Calculated properties

Crystal & Symmetry & Theory & Atomic volume [Å^3/atom] & measured \\
\hline
Ti5VC3 & C2/m & r2SCAN & 12.9 & - \\
Ca3Al2O6 & I4/mmm & HSE06 & 11.5 & Ca3Al2O6 (Pm-3m): volume = 13.43 Å³/atom (diffraction) \\